Simulation summary

## Cu₃AsS₄ (space group Pmn2₁, orthorhombic), +1.6% (001) biaxial strain
PBEsol0 results
calculated E_gap: 1.60 eV
lab value: unstrained Cu3AsS4 (Pmn21): band gap = 1.24 eV

## PdFe₃ intermetallic (space group Fm3̄m, cubic)
GGA-PBEsol results
wavenumber of the lowest-lying optical phonon at the Brillouin zone centre (negative if imaginary): 204.8 cm-1

## cadmium indium aluminum oxide (CdInAlO₄) (space group Imma, orthorhombic), (001) plane strained biaxially by +4.5%, remaining dimensions unchanged
GGA-PBE results
direction-averaged hole mass mh (harmonic mean): 1.789 m_e
mean in-plane normal stress in the tension-positive convention: 10.86 GPa

## Fe7Ni (space group Im-3m), +1.5% uniaxial strain along [110]
EAM (force field) results
cell volume per atom: 11.8 Å³/atom

## MgZnSiO4 (space group Imma), +1.2% uniaxial strain along [010]
MACE-MPA-0 (machine-learned potential) results
cell volume per atom: 10.0 Å³/atom

## W₂TeO₉ (space group Cmmm, orthorhombic)
GGA-PBEsol results
remark: doubtful
direction-averaged hole mass mh (harmonic mean): 1.693 m_e

## CaH4ZnO4, sheet
r²SCAN results
ionization potential (IP): 4.65 eV

## InBAsSb (space group R3m, rhombohedral), under an applied pressure of 3 GPa
GGA-PBE results
cell volume per atom: 20.9 Å³/atom

## magnesium tin nitride (MgSnN₂) (space group R3m, rhombohedral)
r²SCAN results
calculated E_gap: 0.00 eV
lab value: MgSnN2 (alloy, Fm-3m): band gap = 2.3 eV

## tetragonal AgI (space group P4/nmm, tetragonal), +3% (001) biaxial strain
PBE+D3(BJ) results
εzz (z normal to the (001) plane): -4.799 %

## Y2InGaO6 (space group P-6m2)
MACE-MPA-0 (machine-learned potential) results
cell volume per atom: 13.7 Å³/atom

## Mn₂NiS₂Se (space group P3m1, trigonal)
GGA-PBEsol results
remark: doubtful
length of lattice vector a: 3.492 Å
unit cell dimension c: 8.559 Å
ρ: 5.725 g/cm^3
average nearest-neighbor distance: 2.407 Å
shortest Ni nearest-neighbour distance: 2.275 Å
d_max from Ni to its first coordination shell: 2.275 Å

## barium lead zirconium oxide (Ba₂PbZrO₆) (space group P4/mmm, tetragonal)
vdW-DF results
calculated lowest direct bandgap: 1.753 eV

## rutile SnO₂ (space group P4₂/mnm, tetragonal), +0.8% [001] uniaxial strain
GGA-PBEsol results
mean transverse strain ε_trans: -0.290 %

## lithium niobium chloride (LiNbCl₆) (space group R3̄, rhombohedral)
GGA-PBEsol results
ε(0): 15.8

## zirconium vanadium nitride (ZrV₂N₃) (space group P3̄m1, trigonal)
GGA-PBE results
cell volume per atom: 9.9 Å³/atom

## titanium vanadium sulfide (TiVS₄) (space group P3̄m1, trigonal), -2.4% (0001) biaxial strain
SCAN results
D(E) averaged from about 0.2 eV below to about 0.2 eV above EF: 0.268 states/eV per atom
degree of spin polarisation around EF: 6.85 %
largest single-site spin moment (m_max): 0.975 Bohr magnetons

## LaSi2TaO8 (space group I-4m2), at 7.5 GPa
r²SCAN results
remark: without LO-TO splitting
maximum zone-center phonon frequency (no LO-TO splitting): 1097 cm-1

## HfNb intermetallic (space group P2₁/m, monoclinic)
GGA-PBEsol results
average distance from the Hf site to its 14 nearest neighbors: 3.144 Å

## Sc3InN4 (space group R-3m), +0.8% uniaxial strain along [0001]
WC results
average electron effective mass: 0.40 m_e

## Au₃In intermetallic (space group Fm3̄m, cubic)
TPSS results
ΔHf: -0.10 eV atom⁻¹

## Al₆Se₅S, two-dimensional structure
HSEsol results
conduction band minimum below the vacuum level: 3.79 eV

## Ca₄GdAu₂ intermetallic (space group P1̄, triclinic)
PBE+U results
cell volume per atom: 31.5 Å³/atom

## LuScSi₂O₇ (space group C2, monoclinic), +3.6% [010]/[001] shear strain
r²SCAN results
average electron effective mass: 2.24 m_e

## Ag₅PS₄Cl₂ (space group Amm2, orthorhombic)
HSE06@PBE results
calculated E_gap: 2.49 eV
lab value: optical gap = 2.71 eV (at room temperature, by diffuse reflectance)

## CaAu₅ intermetallic (space group F4̄3m, cubic), -2% (111) biaxial strain
GGA-PBEsol results
length of lattice vector a: 7.668 Å
ρ: 15.11 g/cm^3
average nearest-neighbor distance: 2.838 Å
shortest Au nearest-neighbour distance: 2.669 Å
d_max from Au to its first coordination shell: 3.400 Å
εzz (z normal to the (111) plane): 1.939 %
lab value: unstrained CaAu5 (F-43m): a = 7.747 Å (powder)

## magnesium lanthanum sulfide (MgLa₂S₄) (space group Fd3̄m, cubic), under an applied pressure of 4.5 GPa
GGA-PBEsol results
length of lattice vector a: 11.27 Å
ρ: 3.992 g/cm^3
average nearest-neighbor distance: 2.553 Å
shortest La nearest-neighbour distance: 2.812 Å
d_max from La to its first coordination shell: 2.812 Å
volumetric strain: -6.539 %

## lanthanum lutetium oxide (LaLuO₃) (space group I4/mcm, tetragonal)
GGA-PBE results
cell volume per atom: 14.9 Å³/atom

## InGa₂PAs₂ (space group Imm2, orthorhombic), -2% (001) biaxial strain
GGA-PBEsol results
average electron effective mass: 0.03 m_e

## magnesium zinc oxide (MgZnO₂) (space group I4̄2d, tetragonal)
DFT-LDA results
cell volume per atom: 12.0 Å³/atom

## GaIn₅P₃As₃ (space group P3m1, trigonal)
r²SCAN results
average electron effective mass: 0.05 m_e

## rock-salt ZrN (space group Fm3̄m, cubic)
DFT-LDA results
D(E) averaged from about 0.2 eV below to about 0.2 eV above EF: 0.321 states/eV per atom
average band velocity magnitude at EF: 10.51 10⁵ m/s
G_VRH: 168.3 GPa
isotropic Young's modulus in the Voigt–Reuss–Hill (VRH) scheme: 421.5 GPa
C11: 623.2 GPa
C12: 113.9 GPa
lab value: shear modulus = 157 GPa (cubic rocksalt), Young's modulus = 510 GPa (fcc), C11 = 471 GPa (295 K, neutron scattering), C12 = 88 GPa (295 K, neutron scattering)